Simulation summary

AlCuBr2Cl2 (C2, #5) | r2SCAN+D4 | ρ_calc: 3.39 g/cc | formation energy with respect to competing phases: 22 meV atom⁻¹
LuPaO4 (I41/amd) | r²SCAN | average volume per atom: 13 Å³ per atom
AgYBaTe3 (Cmcm, #63) | r2SCAN+rVV10 with independent particles and HSE06's gap, where absorption reaches 1 per μm (remark: by direct transitions alone, 0.42 eV above the indirect gap) | photon energy at which the absorption coefficient reaches 1 μm⁻¹: 1.78 eV
Be2Li2SiTe5 (Imm2, #44) | r²SCAN | m_h* along the heaviest direction: 5.90 m₀ | separation ΔE between the top valence band and the next lower band at the hole band edge: 0.13 eV | smallest vertical gap to the next band up among states near the conduction band edge: 1.47 eV | smallest energy separation to the next band among states near the valence band maximum: 0.01 eV
PdLaSb2 (P4/nmm, #129) | GGA-PBEsol | ρ_calc: 8.18 g/cc | D(E_F): 0.76 per eV per atom
AlBe2Ni2 (I4/mmm, #139) | r²SCAN | integrated solar absorptance A_sol of an optically flat surface: 44 % | −ε′/ε″ (555 nm): 0.00 | R(555 nm): 47 % | visible light transmittance of a film 10 nm thick: 31 % | polarised reflectance contrast ΔR at 555 nm: 1 points | second-highest principal plasma energy divided by the highest: 1
MgCl2 (Pnma, #62) | r2SCAN+rVV10 | average volume per atom: 22 Å³ per atom [measured: MgCl2 (P-3m1): volume = 22.68 Å³/atom (diffraction)]
TiLi2N2 (I-42d, #122) | r2SCAN+rVV10 | formation enthalpy: -1.2 eV atom⁻¹
InTeI (Cmc2_1, #36) | HSE06+D3 | magnetization M: 0.0 μB/atom
Rb2NiF6 (Fm-3m) | r²SCAN | ρ_calc: 3.84 g/cc | formation energy with respect to competing phases: -119 meV atom⁻¹ | cohesive energy per atom: 3.77 eV atom⁻¹
IrBaN (P4/mmm, #123) | PBE+D3 | ρ_calc: 8.98 g/cc | D(E_F): 0.31 per eV per atom
CdK30O16 (Fmmm, #69) | r²SCAN | ρ_calc: 2.50 g/cc | cohesive energy per atom: 2.69 eV atom⁻¹
PtCaSi3 (I4mm, #107) | r²SCAN | ρ_calc: 6.03 g/cc | cohesive energy per atom: 5.04 eV atom⁻¹ | D(E_F): 0.27 per eV per atom
LaCsO2 (P6_3/mmc, #194) | G0W0@r2SCAN | smallest vertical quasi-particle gap at the G₀W₀ level with an r²SCAN reference: 4.74 eV | minimum direct gap minus fundamental gap from G0W0 on top of r2SCAN: 0.03 eV
Zn5Sr (P6/mmm, #191) | r²SCAN | smallest principal value of the phonon-limited resistivity tensor at room temperature: 11.30 μΩ cm | resistivity anisotropy ρ_max/ρ_min: 1.63 | r2SCAN electron-phonon resistivity at 77 K in the Ziman approximation: 2.90 μΩ cm | phonon-limited temperature coefficient of resistivity α (r2SCAN, 300 K): 0.349 % per K | Drude momentum relaxation time at room temperature calculated with r²SCAN: 8.8 fs | plasma energy ħω_p (r2SCAN): 6.05 eV
NbNaTe2 (P-6m2, #187) | r2SCAN+rVV10 with independent particles and G0W0's gap | ion-clamped dielectric constant within the independent-particle approximation (IPA): 13.52 | variation of the optical absorption onset with polarisation: 0.16 eV